CHGNet 0.3.0 (machine-learned potential) predicts that Hg-1223 (HgBa₂Ca₂Cu₃O₈) (+0.75% biaxial strain parallel to (100)) has a cell volume per atom of 15 Å3/atom.
r²SCAN+rVV10 predicts that TiSi₂O₆ [C2] (remark: doubtful) has a hole effective mass (harmonic mean over directions) of 3.071 m_0.
vdW-DF-cx gives GaAsP₂Te₆ [R3] a ΔEf of 0.1 eV per atom.
PBE predicts that Ga₂O₃ [R3̄c] (fixed Sc₂O₃ cell) has a lowest zone-center optical phonon frequency (negative if imaginary) of 74.73 cm⁻¹.
r²SCAN+SOC gives ThBi₂ [P4/nmm] (pressurized to 4 GPa) a cell volume per atom of 31 Å3/atom. Measurements on ThBi2 (P4/nmm) at ambient pressure find a volume of 31.27 Å³/atom (diffraction).
r2SCAN predicts that LiPd7 [Fm-3m] has a cell volume per atom of 15 Å3/atom.
PBE predicts that a sheet of GeSSe (+1.5% biaxial strain in its plane) (remark: doubtful) has a conduction band minimum below the vacuum level of 6.0 eV.
AM05 predicts that SrGa₂ [P6/mmm] has a D(E) averaged from about 0.2 eV below to about 0.2 eV above EF of 0.443 states/eV per atom and a Fermi velocity averaged over the Fermi surface of 5.394 10⁵ m/s.